formula, space group, case, theory, remark, result, experiment
(100)-oriented Co2N2Sr surface, "I4/mcm, tetragonal", 12.0 Å thick film, r²SCAN, -, average nearest-neighbor distance 1.956 Å; distance between the top and bottom atomic planes of the slab 10.72 Å; shortest interatomic contact 1.717 Å, -
In3GaO6, R-3, "Zn substituting for Ga (site 2 of 2), 1 in 4", r²SCAN+D3(BJ)-ATM, -, total spin moment per cell 1 Bohr magnetons; max. atomic spin moment m_s 0.130 Bohr magnetons, -
(11-20)-oriented ordered In0.4Ga0.6As0.2Sb0.8 surface, "R3m, rhombohedral", 4.4 Å thick film, HSE06, -, CBM depth below vacuum 3.6 eV, -
(001)-oriented MoN3Y surface, "C2/c, monoclinic", 11.5 Å thick film, N12, doubtful: it includes the strain energy of another functional's geometry, surface energy per unit area 1.4 J/m^2, -
Cd5B3O9F, Cm, "neutral B vacancy (site 2 of 2), 36-atom cell, from the pure elements", LDA, doubtful: it includes the strain energy of another functional's geometry, E_f 8.2 eV, -
Ba2O5W, "Pnma, orthorhombic", "Pt_W center, 1 in every 4 substituted", HSE06, -, computed largest gap near E_F 2.437 eV; computed HOMO-LUMO gap 0.239 eV; total spin moment per cell 2 Bohr magnetons; max. atomic spin moment m_s 0.666 Bohr magnetons, "undoped Ba2O5W (Pnma): band gap 3.9 eV (powder, UV-vis diffuse reflectance)"
LiGeSe2, P-1, "Al substituting for Ge (site 3 of 3), 1 in 6", BEEF-vdW, -, computed largest gap near E_F 1.392 eV; computed HOMO-LUMO gap 0.000 eV, undoped LiGeSe2 (P-1): band gap 2.08 eV (UV-visible-NIR diffuse reflectance)
HgPoSe2, "C2/m, monoclinic", "2D sheet, 2 monolayers", r²SCAN+D3(BJ), -, cleavage energy 0.5 J/m^2, -
rhombohedral bismuth telluride, -, "Se_Bi center, dopant: Se, 12.5%", HSE06, -, computed largest gap near E_F 0.399 eV; computed HOMO-LUMO gap 0.000 eV, "undoped Bi2Te3 (rhombohedral tetradymite, R-3m): band gap 0.13 eV (earlier experiments)"
Cl6HgK2Pb, "R3, rhombohedral", "Sr_K center (site 2 of 2), 1 in every 6 substituted", r²SCAN, -, substitution energy -1.8 eV, -
(100)-oriented Al5Ni3Ru2 surface, "Cmmm, orthorhombic", 6.1 Å thick film, HISS, -, computed bandgap energy 0.0 eV, -
In2SnSiO6, P31m, -, PBEsol, -, electron band mass 0.24 m_0, -
(11-20)-oriented ordered Cd0.6Hg0.4Se0.2Te0.8 surface, "R3m, rhombohedral", 9.1 Å thick film, rVV10, -, ionization potential (IP) 5.2 eV, -
ordered FeAsTe0.5Se0.5, "P-1, triclinic", -, r²SCAN, -, formation energy from the elements -0.2 eV atom⁻¹, -
InGaAl3Sb5, Imm2, "(010) surface, 4.4 Å film", mBEEF, -, CBM depth below vacuum 4.0 eV, -
(11-20)-oriented PtTeY2 surface, "R3m, rhombohedral", 12.4 Å thick film, HSEsol, -, computed bandgap energy 0.0 eV, -